DFT results

- tetragonal Mo5B2As (I4/mcm): GGA-PBEsol cell volume per atom 12.6 Å^3/atom
- trigonal Rb2LiIrH6 (P-3m1): GGA-PBEsol cell volume per atom 15.0 Å^3/atom
- tetragonal Ti3VMn4 (P4/mmm): r²SCAN cell volume per atom 12.6 Å^3/atom
- tetragonal Ti5RhPd4 (P4/mmm): GGA-PBEsol cell volume per atom 14.9 Å^3/atom
- rhombohedral KSnF3 (potassium trifluorostannate(II)) (R-3): SevenNet-0 (machine-learned potential) cell volume per atom 19.3 Å^3/atom [expt.: KSnF3 (P-1): volume = 19.00 Å³/atom (293 K, diffraction)]
- rhombohedral Ti2V3Ir (R-3m): HSE cell volume per atom 14.7 Å^3/atom
- triclinic Ag2CdSnTe2SSe (P1): HSE cell volume per atom 30.0 Å^3/atom
- tetragonal V4GaGe (P4/mmm): GGA-PBEsol cell volume per atom 13.3 Å^3/atom
- tetragonal Sc5Ag4Zn (P4/mmm): GGA-PBEsol cell volume per atom 19.1 Å^3/atom
- tetragonal PbClI (P4/nmm): PET-MAD-S 1.6 (machine-learned potential) cell volume per atom 31.2 Å^3/atom
- tetragonal Cd2Hg2ZnS5 (I-4m2): Stillinger-Weber (force field) cell volume per atom 23.8 Å^3/atom
- Lu4Sc2IrO12 (P1): HISS cell volume per atom 12.2 Å^3/atom